compound, symmetry, system, theory, remark, result, lab value
As2CaO8Sn, C2/m, -, r2SCAN+rVV10, -, calculated maximum gap around the Fermi energy 3.151 eV; calculated gap between the highest occupied and lowest unoccupied levels 3.151 eV, -
ordered Cd0.75Zn0.25S, R3m, "mercury substitutional on zinc, 1 of 4 replaced", DFT-r2SCAN, -, calculated maximum gap around the Fermi energy 1.469 eV; calculated gap between the highest occupied and lowest unoccupied levels 1.469 eV, -
Be2MgN2, P-3m1, "neutral nitrogen vacancy, cell size N_atoms = 45", DFT-PBEsol, -, calculated maximum gap around the Fermi energy 2.776 eV; calculated gap between the highest occupied and lowest unoccupied levels 0.218 eV, -
MgCd3S3Se, Cm, "neutral Cd vacancy (next to 2 S and 2 Se), 48-atom cell", sX-LDA, -, calculated maximum gap around the Fermi energy 1.206 eV; total spin moment ms of the cell 2 Bohr magnetons; largest single-site spin moment (m_max) 0.406 Bohr magnetons, -
Na2HgSe2, I4/mmm, -, DFT-HSE06, -, calculated maximum gap around the Fermi energy 1.984 eV; calculated gap between the highest occupied and lowest unoccupied levels 1.984 eV, -
CsO8S2V, P-3, -, DFT-HSE06, doubtful, calculated maximum gap around the Fermi energy 3.220 eV, -
MgO4S, I-4, "tellurium substitutional on sulfur, 1 of 4 replaced", DFT-r2SCAN, -, calculated maximum gap around the Fermi energy 4.206 eV; calculated gap between the highest occupied and lowest unoccupied levels 4.206 eV, -
HgZn3S4, Pm, "As substituting for S (site 3 of 4), 1 in 16", DFT (LDA), -, calculated maximum gap around the Fermi energy 0.851 eV; calculated gap between the highest occupied and lowest unoccupied levels 0.000 eV, -
2H-AlCuO2, -, -, DFT-HSE06, -, calculated maximum gap around the Fermi energy 3.518 eV; calculated gap between the highest occupied and lowest unoccupied levels 3.518 eV, -
AsGe2N7Y4Zn2, Cm, dopants close together, DD-r2SCANH, -, calculated maximum gap around the Fermi energy 1.654 eV; calculated gap between the highest occupied and lowest unoccupied levels 1.654 eV, -
tetragonal SrTiO3, I4/mcm, "As substituting for Ti, 1 in 8", SOGGA, -, calculated maximum gap around the Fermi energy 2.092 eV; calculated gap between the highest occupied and lowest unoccupied levels 0.000 eV, "undoped SrTiO3 (I4/mcm): band gap = 3.2 eV (single crystal, 4.2 K, spectroscopic ellipsometry)"
O7SnTi3, P21/m, "lead substitutional on tin, 1 of 4 replaced", HSE12s, -, calculated maximum gap around the Fermi energy 2.709 eV; calculated gap between the highest occupied and lowest unoccupied levels 2.709 eV, -
AgCl6LiPb2, R3, "neutral oxygen interstitial, cell size N_atoms = 40", r2SCAN0, -, calculated maximum gap around the Fermi energy 5.120 eV; calculated gap between the highest occupied and lowest unoccupied levels 5.120 eV, -
CdI2-type HfS2, -, "selenium substitutional on sulfur, 1 of 18 replaced", DSH, -, calculated maximum gap around the Fermi energy 2.081 eV; calculated gap between the highest occupied and lowest unoccupied levels 2.081 eV, undoped HfS2 (P-3m1): band gap = 1.9 eV
O3U, P212121, "tungsten substitutional on uranium, 1 of 8 replaced", N12-SX, -, calculated maximum gap around the Fermi energy 4.084 eV; calculated gap between the highest occupied and lowest unoccupied levels 4.084 eV, undoped O3U (phase not stated): band gap = 2.3 eV
Cs2PbTe2, C2/c, "indium substitutional on lead, 1 of 6 replaced", HISS, -, calculated maximum gap around the Fermi energy 0.881 eV; calculated gap between the highest occupied and lowest unoccupied levels 0.644 eV; total spin moment ms of the cell 1 Bohr magnetons; largest single-site spin moment (m_max) 0.217 Bohr magnetons, -